PBE0@PBE run on AlB3N2P2 (Imm2, No. 44) finished: calculated E_gap = 2.62 eV
PBE0 run on HgMgSeTe (Pmm2, No. 25), on the lattice of MgMnSeTe finished: calculated E_gap = 1.94 eV
GGA-PBE run on delafossite CuScO2 (R-3m, No. 166), -1.2% uniaxial strain along [0001] finished: calculated E_gap = 2.24 eV; vs measured: unstrained CuScO2 (3-layer polytype, R-3m): optical gap 3.88 eV (powder, UV-vis absorption spectra)
HSE06@PBE run on SnCdO2 (P4mm, No. 99) finished: calculated E_gap = 1.10 eV
HSE06@PBE run on M'-type TaYO4 finished: calculated E_gap = 5.97 eV; vs measured: optical gap 5.1 eV (at an unstated temperature, from absorption and luminescence, on a powder)
GW (G₀W₀@PBE) run on alpha-PbCsBr3, +2% biaxial strain in the (111) plane finished: calculated E_gap = 2.79 eV
r²SCAN run on B4PN3 (P-43m) finished: calculated E_gap = 1.88 eV
HSE06@PBE run on GaB3N2P2 (Pmm2, No. 25) finished: calculated E_gap = 1.18 eV